{"formula": "Mg1 Ni2 Ta1", "sg": "Fm3̄m, cubic", "xc": "r²SCAN", "density [g/cm³]": 9.733, "mean distance to the nearest neighbour [Å]": 2.615, "lattice constant a [Å]": 6.038, "mean distance from the Ni site to its 8 nearest neighbours [Å]": 2.615}
{"formula": "Ca2 La4 Pd1 Pt5", "sg": "I4/mmm, tetragonal", "xc": "r²SCAN", "density [g/cm³]": 10.14, "mean distance to the nearest neighbour [Å]": 3.086, "lattice constant a [Å]": 5.101, "lattice constant c [Å]": 21.62, "mean distance from Pd to its 8 nearest neighbours [Å]": 3.183, "mean distance from Pt to its 8 nearest neighbours [Å]": 3.111}
{"formula": "cubic Ti₃Sb", "xc": "r²SCAN", "density [g/cm³]": 6.264, "mean distance to the nearest neighbour [Å]": 2.677, "lattice constant a [Å]": 5.201, "mean distance from Sb to its 12 nearest neighbours [Å]": 2.908, "lab value": "a = 5.217 Å (A15)"}
{"formula": "Ca1 F4 Pb1", "sg": "P4/mmm, tetragonal", "xc": "HSE", "density [g/cm³]": 5.746, "mean distance to the nearest neighbour [Å]": 2.436, "mean distance from Ca to its 8 nearest neighbours [Å]": 2.415, "mean distance from Pb to its 8 nearest neighbours [Å]": 2.539}
{"formula": "Co1 Ge3 Pt2 Ti3", "sg": "R32, rhombohedral", "xc": "r²SCAN", "density [g/cm³]": 10.19, "mean distance to the nearest neighbour [Å]": 2.520, "lattice constant a [Å]": 7.320, "lattice constant c [Å]": 8.542, "mean distance from Pt to its 3 nearest neighbours [Å]": 2.493, "mean distance from Co to its 3 nearest neighbours [Å]": 2.338}
{"formula": "antiperovskite Lu3AlC", "sg": "Pm-3m", "xc": "GGA-PBEsol", "density [g/cm³]": 9.130, "mean distance to the nearest neighbour [Å]": 2.534, "lattice constant a [Å]": 4.681, "mean distance from the Lu site to its 2 nearest neighbours [Å]": 2.340}
{"formula": "Ge1 Hf1 O8 Pb2", "sg": "Cmmm, orthorhombic", "xc": "r²SCAN", "density [g/cm³]": 8.841, "mean distance to the nearest neighbour [Å]": 1.992, "lattice constant a [Å]": 6.804, "lattice constant b [Å]": 6.804, "lattice constant c [Å]": 6.439, "mean distance from the Pb site to its 6 nearest neighbours [Å]": 2.159}
{"formula": "Nb6PdPt", "sg": "Pm-3", "xc": "r²SCAN", "density [g/cm³]": 10.32, "mean distance to the nearest neighbour [Å]": 2.649, "lattice constant a [Å]": 5.170, "mean distance from Pt to its 12 nearest neighbours [Å]": 2.886, "mean distance from Pd to its 12 nearest neighbours [Å]": 2.893}
{"formula": "Br5 Cl1 Cs2 In1 Na1", "sg": "I4mm, tetragonal", "xc": "r²SCAN", "density [g/cm³]": 4.096, "mean distance to the nearest neighbour [Å]": 2.900, "lattice constant a [Å]": 7.902, "lattice constant c [Å]": 10.89, "mean distance from Cl to its 2 nearest neighbours [Å]": 2.635, "mean distance from Br to its 2 nearest neighbours [Å]": 2.799}
{"formula": "Co1 V2", "sg": "I4/mcm, tetragonal", "xc": "r²SCAN", "density [g/cm³]": 7.182, "mean distance to the nearest neighbour [Å]": 2.401, "lattice constant a [Å]": 5.625, "lattice constant c [Å]": 4.700, "mean distance from the V site to its 15 nearest neighbours [Å]": 2.768}
{"formula": "Li1 N1 O2", "sg": "Imm2, orthorhombic", "xc": "r²SCAN", "density [g/cm³]": 2.213, "mean distance to the nearest neighbour [Å]": 1.495, "lattice constant a [Å]": 3.130, "lattice constant b [Å]": 5.052, "lattice constant c [Å]": 5.025, "mean distance from the Li site to its 7 nearest neighbours [Å]": 2.240}
{"formula": "C1 Co3 Pd1", "sg": "Pm3̄m, cubic", "xc": "r²SCAN", "density [g/cm³]": 8.905, "mean distance to the nearest neighbour [Å]": 2.060, "lattice constant a [Å]": 3.804, "mean distance from the Co site to its 2 nearest neighbours [Å]": 1.902}
{"formula": "Se6 Te1 Zn7", "sg": "R3m, rhombohedral", "xc": "r²SCAN", "density [g/cm³]": 5.337, "mean distance to the nearest neighbour [Å]": 2.462, "lattice constant a [Å]": 4.054, "lattice constant c [Å]": 69.47, "mean distance from the Zn site to its 4 nearest neighbours [Å]": 2.483}
{"formula": "LaTaAs2", "sg": "R-3m", "xc": "r²SCAN", "density [g/cm³]": 8.658, "mean distance to the nearest neighbour [Å]": 2.753, "lattice constant a [Å]": 3.970, "lattice constant c [Å]": 19.80, "mean distance from the Ta site to its 6 nearest neighbours [Å]": 2.672}
{"formula": "Mn2 O6 Zr1", "sg": "P3̄1m, trigonal", "xc": "r²SCAN", "remark": "not the ground state", "density [g/cm³]": 5.296, "mean distance to the nearest neighbour [Å]": 1.910, "lattice constant a [Å]": 4.853, "lattice constant c [Å]": 4.567, "mean distance from the Zr site to its 6 nearest neighbours [Å]": 2.115}
{"formula": "rutile SnO₂", "xc": "r²SCAN", "density [g/cm³]": 6.868, "mean distance to the nearest neighbour [Å]": 2.062, "mean distance from Sn to its 6 nearest neighbours [Å]": 2.067, "lab value": "density 7 g/cm³ (cassiterite, synthetic)"}
{"formula": "In2 N6 Sc3 Y1", "sg": "P3̄m1, trigonal", "xc": "r²SCAN", "density [g/cm³]": 6.034, "mean distance to the nearest neighbour [Å]": 2.289, "lattice constant a [Å]": 3.282, "lattice constant c [Å]": 15.86, "mean distance from the Y site to its 6 nearest neighbours [Å]": 2.383}
{"formula": "C2 N1 Ti1 V2", "sg": "C2, monoclinic", "xc": "r²SCAN", "density [g/cm³]": 5.680, "mean distance to the nearest neighbour [Å]": 2.074, "mean distance from Ti to its 6 nearest neighbours [Å]": 2.102, "mean distance from V to its 6 nearest neighbours [Å]": 2.087}
{"formula": "Br2 H1 La1", "sg": "P6₃/mmc, hexagonal", "xc": "rVV10", "density [g/cm³]": 4.859, "mean distance to the nearest neighbour [Å]": 2.742, "lattice constant a [Å]": 4.131, "lattice constant c [Å]": 13.86, "mean distance from the La site to its 3 nearest neighbours [Å]": 2.385}
{"formula": "Ba10 P7 Sb1", "sg": "C2, monoclinic", "xc": "r²SCAN", "density [g/cm³]": 4.638, "mean distance to the nearest neighbour [Å]": 3.038, "lattice constant a [Å]": 8.506, "lattice constant b [Å]": 16.82, "lattice constant c [Å]": 8.572, "β of the conventional cell [°]": 91.08}
{"formula": "In2Ga3N5", "sg": "R3m", "xc": "r²SCAN", "density [g/cm³]": 6.489, "mean distance to the nearest neighbour [Å]": 1.991, "lattice constant a [Å]": 3.316, "lattice constant c [Å]": 41.02, "mean distance from the N site to its 4 nearest neighbours [Å]": 2.040}
{"formula": "Hf2ZrS2Te2Se2", "sg": "C2/m", "xc": "r2SCAN+D3(BJ)", "density [g/cm³]": 6.492, "mean distance to the nearest neighbour [Å]": 2.652, "lattice constant a [Å]": 14.55, "lattice constant b [Å]": 3.754, "lattice constant c [Å]": 9.049, "β of the conventional cell [°]": 106.6}
{"formula": "Cl2 Rb1", "sg": "C2/m, monoclinic", "xc": "GGA-PBEsol", "density [g/cm³]": 2.490, "mean distance to the nearest neighbour [Å]": 2.705, "lattice constant a [Å]": 19.95, "lattice constant b [Å]": 4.538, "lattice constant c [Å]": 4.607, "β of the conventional cell [°]": 90.57}
{"formula": "Ag2 As1 N4 P1", "sg": "I4̄, tetragonal", "xc": "r²SCAN", "density [g/cm³]": 6.598, "mean distance to the nearest neighbour [Å]": 1.849, "lattice constant a [Å]": 4.967, "lattice constant c [Å]": 7.706, "mean distance from P to its 4 nearest neighbours [Å]": 1.648, "mean distance from As to its 4 nearest neighbours [Å]": 1.791}
{"formula": "TaPt2", "sg": "Immm", "xc": "r²SCAN", "density [g/cm³]": 20.02, "mean distance to the nearest neighbour [Å]": 2.792, "lattice constant a [Å]": 2.827, "lattice constant b [Å]": 3.928, "lattice constant c [Å]": 8.532, "mean distance from the Ta site to its 12 nearest neighbours [Å]": 2.812}
{"formula": "Al4 N1 P3", "sg": "P4̄3m, cubic", "xc": "r²SCAN", "density [g/cm³]": 2.559, "mean distance to the nearest neighbour [Å]": 2.126, "lattice constant a [Å]": 5.185, "mean distance from P to its 4 nearest neighbours [Å]": 2.340, "mean distance from N to its 4 nearest neighbours [Å]": 1.998}
{"formula": "Bi1 I6 K2 Li1", "sg": "R3, rhombohedral", "xc": "GGA-PBEsol", "density [g/cm³]": 4.379, "mean distance to the nearest neighbour [Å]": 3.076, "lattice constant a [Å]": 8.275, "lattice constant c [Å]": 20.25, "mean distance from the I site to its 2 nearest neighbours [Å]": 3.023}
{"formula": "Ba2 Sb2 Sr1", "sg": "P3̄m1, trigonal", "xc": "r²SCAN", "density [g/cm³]": 4.673, "mean distance to the nearest neighbour [Å]": 3.475, "lattice constant a [Å]": 5.797, "lattice constant c [Å]": 7.397, "mean distance from the Sb site to its 8 nearest neighbours [Å]": 3.587}
{"formula": "La1 Lu1 O3", "sg": "P6₃/mmc, hexagonal", "xc": "HSE", "density [g/cm³]": 7.441, "mean distance to the nearest neighbour [Å]": 2.227, "lattice constant a [Å]": 3.805, "lattice constant c [Å]": 12.88, "mean distance from the Lu site to its 5 nearest neighbours [Å]": 2.185}
{"formula": "Ir1 Li1 Sn1 Zr1", "sg": "F4̄3m, cubic", "xc": "r²SCAN", "density [g/cm³]": 10.09, "mean distance to the nearest neighbour [Å]": 2.797, "lattice constant a [Å]": 6.459, "mean distance from the Zr site to its 8 nearest neighbours [Å]": 2.797}
{"formula": "Pb4 S1 Se2 Te1", "sg": "Pm, monoclinic", "xc": "GGA-PBEsol", "density [g/cm³]": 6.735, "mean distance to the nearest neighbour [Å]": 2.929, "lattice constant a [Å]": 6.144, "lattice constant b [Å]": 4.694, "lattice constant c [Å]": 9.801, "β of the conventional cell [°]": 90.17}
{"formula": "CrFeCoGe", "sg": "F-43m", "xc": "r²SCAN", "remark": "doubtful: the cells may be in different spin or electronic states, so their differences needn't come from the stated change", "density [g/cm³]": 8.142, "mean distance to the nearest neighbour [Å]": 2.512, "lattice constant a [Å]": 5.802, "mean distance from the Ge site to its 8 nearest neighbours [Å]": 2.512, "lab value": "a = 5.77 Å (295 K, X-ray diffraction)"}